First-principles data

DFT (LDA) predicts that tetragonal Bi-Pd compound Bi₂Pd (I4/mmm) (+1.2% (001) biaxial strain) has a calculated E_g of 0.00 eV. In experiments on unstrained Bi2Pd (β, I4/mmm), the band gap is 0 eV (a metal, no gap).
RPBE gives trigonal ordered MoS₀.₅Se₁.₅ (P3m1) (+0.75% (0001) biaxial strain) a calculated E_g of 0.70 eV.
DFT-PBEsol gives a 2D sheet of ordered MoSe₀.₅S₁.₅ (uniaxial strain of +2.4% parallel to the shortest primitive vector) a calculated E_g of 1.62 eV.
DFT-r2SCAN gives Cu3AsSe4 (I-42m) (at 3 GPa) a calculated E_g of 0.00 eV. In experiments on Cu3AsSe4 (I-42m) at ambient pressure, the band gap is 0.88 eV (298 K).
PBE0 predicts that HgZnTe2 (P63mc) (remark: doubtful: differences from other cells or methods may come from unequal k-meshes, smearings or other settings) has a calculated E_g of 1.33 eV.
revTPSS gives gamma-N₅P₃ (+2.4% (001) biaxial strain) a calculated E_g of 2.74 eV. Measurements on N5P3 (amorphous) find an optical gap of 5.1 eV (film, approximate value).
rev-vdW-DF2 gives trigonal Ge₂SbScSe₅ (P3m1) (under uniaxial strain of +1.5% in the [1-100] direction) a calculated E_g of 0.61 eV.
HSE06@PBE gives monoclinic InAuS₃ (indium gold sulfide) (Cc) (-1.5% (001) biaxial strain) a calculated E_g of 2.01 eV.
DFT-PBEsol predicts that monoclinic LiAgO₂ (lithium silver oxide) (C2/m) (under 10 GPa) has a calculated E_g of 0.38 eV.
HSE06@PBE predicts that orthorhombic ordered In₀.₂₅Ga₀.₇₅N (Amm2) (-1.5% (010) biaxial strain, out-of-plane dimension fixed) has a calculated E_g of 1.88 eV. Measurements on In0.25Ga0.75N (alloy, wurtzite, P63mc) find a band gap of 2.71 eV (film, spectroscopic ellipsometry).
DFT-PBE gives orthorhombic La₃NbO₇ (lanthanum niobium oxide) (Cmcm) (under uniaxial strain of -4.5% in the [100] direction) a calculated E_g of 2.93 eV. Experimentally, unstrained La3NbO7 (phase not stated) has a band gap of 3.9 eV (powder).
DFT (LDA) gives orthorhombic tridymite (O₂Si) (C222₁) a calculated E_g of 5.84 eV. Experiment gives O2Si (hexagonal, P3121) a band gap of 8.9 eV (direct).